Calculated properties

compound & symmetry & case & functional & remark & result & experiment \\
\hline
Nd(OH)2Cl & P21/m & - & DFT-r2SCAN & without LO-TO splitting & maximum zone-center phonon frequency (no LO-TO splitting) 3765 cm-1 & - \\
Ca2F8Rh & No. 12 & - & r²SCAN and HSE06 & - & static relative permittivity 6.4 & - \\
PtS4Sn & No. 10 & at 300 K & r²SCAN+rVV10 & - & median MFP of heat-carrying phonons 110 nm; median group velocity of heat-carrying phonons 3.0 km/s; κ-weighted median phonon relaxation time 29 ps & - \\
Y6NiSi2S14 & P3 & - & r²SCAN and PBEsol+U & - & static relative permittivity 17.2 & - \\
AgAuF6Pd & No. 102 & - & r²SCAN + spin-orbit coupling & The undoped crystal's own electrons and holes change the coefficient by 10 μV/K or more up to 10¹⁸ per cm³ at 300 K, up to 10²⁰ at 600 K and up to 10²¹ at 900 K, and the second set's often at heavier doping and lower temperature too. Those values, of which some even have their sign reversed, hang on the gap, and on giving electrons and holes the same relaxation time. r2SCAN usually makes a gap too narrow. HSE06 gives these bands a gap of 1.04 eV; The holes are so heavy that they may hop rather than move in bands, which the calculation assumes & Seebeck coefficient at zero doping and T = 300 K -539 uV/K; Seebeck coefficient at zero doping and T = 600 K -350 uV/K; Seebeck coefficient at zero doping and T = 900 K -268 uV/K & - \\
ScIn(BO3)2 & R-3 & - & DFT-r2SCAN & - & vibrational free energy at 50 K 99 meV atom⁻¹; vibrational free energy at 100 K 98 meV atom⁻¹; vibrational free energy at 200 K 92 meV atom⁻¹; vibrational free energy at 298 K 80 meV atom⁻¹; vibrational free energy at 600 K 14 meV atom⁻¹; vibrational free energy at 1000 K -125 meV atom⁻¹ & - \\
Ba2OS & No. 31 & - & r²SCAN+rVV10 & without LO-TO splitting & maximum zone-center phonon frequency (no LO-TO splitting) 300 cm-1 & - \\
Au3TaTe4 & No. 215 & - & r²SCAN and r²SCAN+rVV10 & - & ε∞ 9.64; ionic contribution to the dielectric constant 0.95; refractive index 3.10; birefringence Δn 0.000; below-bandgap Fresnel reflectance 0.263; electronic polarisability 42.5 Å³ per formula unit & - \\
Tb3Au3Sb4 & I-43d & at 600 K & DFT-r2SCAN & - & 50% quantile of the κL-weighted phonon frequency distribution for a 100 nm grain size 29 cm-1; 90% quantile of the κL-weighted phonon frequency distribution for a 100 nm grain size 73 cm-1 & - \\
niobium dioxide & No. 14 & free holes & r²SCAN + spin-orbit coupling & The undoped crystal's own electrons and holes change the coefficient by 10 μV/K or more up to 10¹⁹ per cm³ at 600 K and up to 10²⁰ at 900 K, and the second set's often at heavier doping and lower temperature too. Those values, of which some even have their sign reversed, hang on the gap, and on giving electrons and holes the same relaxation time. r2SCAN usually makes a gap too narrow. HSE06 gives these bands a gap of 1.16 eV & Seebeck coefficient S at T = 900 K and doping concentration 1e+18 cm⁻³ -238 uV/K; Seebeck coefficient S at T = 900 K and doping concentration 1e+19 cm⁻³ -213 uV/K; Seebeck coefficient S at T = 900 K and doping concentration 1e+20 cm⁻³ 98 uV/K; Seebeck coefficient S at T = 900 K and doping concentration 1e+21 cm⁻³ 211 uV/K & - \\
Ba3CaMo2O9 & No. 5 & at 300 K & r²SCAN+U & - & lattice contribution to the thermal conductivity 2.4 W m-1 K-1; lattice thermal conductivity κ_pure of isotopically pure material 2.4 W m-1 K-1; phonon thermal conductivity for a grain size of 100 nm 2.0 W m-1 K-1; lattice contribution to the thermal diffusivity 1.0 mm²/s; CV 2.35 MJ/(m³ K); specific-heat-weighted anharmonic phonon linewidth in percent of frequency 3.1 & - \\
Ag2MgMnO4 & P2/m & at 300 K & r²SCAN+U & - & wavenumber below which vibrational modes carry 50% of the heat current 91 cm-1; wavenumber below which vibrational modes carry 90% of the heat current 287 cm-1 & - \\
alpha-bismuth monobromide & - & - & r²SCAN+rVV10 & - & Bi-projected mean phonon frequency 78 cm-1; Br-projected mean phonon frequency 92 cm-1 & - \\
BiCaCuSe3 & No. 11 & - & r²SCAN and r²SCAN+rVV10 & - & ε∞ 9.47; ionic contribution to the dielectric constant 21.8; refractive index 3.08; birefringence Δn 0.332; below-bandgap Fresnel reflectance 0.260; electronic polarisability 26.0 Å³ per formula unit & - \\
SiO2 & C2/m & - & DFT-r2SCAN & has imaginary modes; without LO-TO splitting & maximum zone-center phonon frequency (no LO-TO splitting) 1260 cm-1 & SiO2 (rutile (stishovite), P42/mnm): highest zone-centre phonon 967 cm⁻¹ (Raman scattering) \\
MnTi2SbO8 & Cmmm & at 600 K & r²SCAN+U & - & median MFP of heat-carrying phonons 6.0 nm; median group velocity of heat-carrying phonons 3.7 km/s; κ-weighted median phonon relaxation time 1.6 ps & - \\